When Ni6BiSb (Cmmm) is calculated with HSE (remark: doubtful: it relaxed to a cell whose proportions differ from the given one's by over 8%), the average volume per atom is 13.0 Å³ per atom.

When Ir2SrGe2 (I4/mmm, no. 139) is calculated with HSE, the average volume per atom is 18.9 Å³ per atom.

When Cd2SeTe (R-3m) is calculated with LDA, the average volume per atom is 23.6 Å³ per atom.

We ran SevenNet-l3i5 (machine-learned potential) on CuAu2Mo (P4mm, no. 99) and found that its average volume per atom is 16.0 Å³ per atom.

We ran SevenNet-0+D3(BJ) (machine-learned potential) on CO2 (P42/mnm) (at 2 GPa) (remark: doubtful: it relaxed to a cell whose proportions differ from the given one's by over 8%) and found that its average volume per atom is 12.8 Å³ per atom. Measurements on CO2 (Pa-3) at ambient pressure find a volume of 14.82 Å³/atom (150 K, diffraction).

When Al3CuZr3Si2 (P-62m, no. 189) is calculated with GGA-PBEsol, the average volume per atom is 16.3 Å³ per atom.

When NiSrTeO6 (P312, no. 149) is calculated with r²SCAN, the average volume per atom is 13.2 Å³ per atom.

We ran HSE on HfFe2CaO6 (R3, no. 146) (remark: not the ground state) and found that its average volume per atom is 11.6 Å³ per atom.

When NiHfN2 (I41/amd) is calculated with PET-OMat-S (machine-learned potential) (remark: not the ground state), the average volume per atom is 10.6 Å³ per atom.

When Tl4H4TeSe3 (P1) is calculated with SevenNet-l3i5+D3(BJ) (machine-learned potential) (remark: doubtful), the average volume per atom is 26.1 Å³ per atom.

When H2InBr5 (P1) is calculated with rVV10, the average volume per atom is 27.8 Å³ per atom.

When Ta2TiW3 (Cmmm) is calculated with r²SCAN+D3(BJ)-ATM, the average volume per atom is 16.4 Å³ per atom.

We ran r²SCAN+D3(BJ) on BiAlCl6 (P312, no. 149) and found that its average volume per atom is 27.4 Å³ per atom. When BiAlCl6 (P21/c) is measured, the volume is 29.79 Å³/atom (diffraction).

When δ′-niobium nitride is calculated with rVV10, the average volume per atom is 11.2 Å³ per atom. In experiments on NbN (P63/mmc), the volume is 10.55 Å³/atom (diffraction).

We ran GGA-PBEsol on magnesium carbonate (P321, no. 150) and found that its average volume per atom is 9.4 Å³ per atom. Experiment gives MgCO3 (R-3c) a volume of 9.31 Å³/atom (diffraction).

When carbon disulfide (Pa-3, no. 205) is calculated with rev-vdW-DF2, the average volume per atom is 26.2 Å³ per atom.

When C15 NbCr2 (Fd-3m) (+1% biaxial strain in the (001) plane) is calculated with HISS, the average volume per atom is 13.1 Å³ per atom. Measurements on unstrained NbCr2 (Fd-3m) find a volume of 14.13 Å³/atom (diffraction).

When MoMnAl (I4mm) is calculated with LAK, the average volume per atom is 13.8 Å³ per atom.

We ran LDA on SrZrAu2Zn2 (P-3m1) and found that its average volume per atom is 20.3 Å³ per atom.

When molybdenum trisulfide (Imma, no. 74) (-2% biaxial strain in the (001) plane) is calculated with HSE, the average volume per atom is 18.7 Å³ per atom.

When ε-FeSi-type nickel monosilicide is calculated with WC, the average volume per atom is 11.2 Å³ per atom. Experimentally, NiSi (Pnma) has a volume of 12.09 Å³/atom (diffraction).

When magnesium tetraphosphide (P21/c, no. 14) is calculated with AM05, the average volume per atom is 19.4 Å³ per atom. When it is measured, the volume is 19.46 Å³/atom (diffraction).

We ran r²SCAN on TiBaN2 (P4/nmm, no. 129) and found that its average volume per atom is 16.0 Å³ per atom.

When Ca4RbKCs2Sb4 (I4mm, no. 107) is calculated with MACE-MPA-0 (machine-learned potential), the average volume per atom is 41.1 Å³ per atom.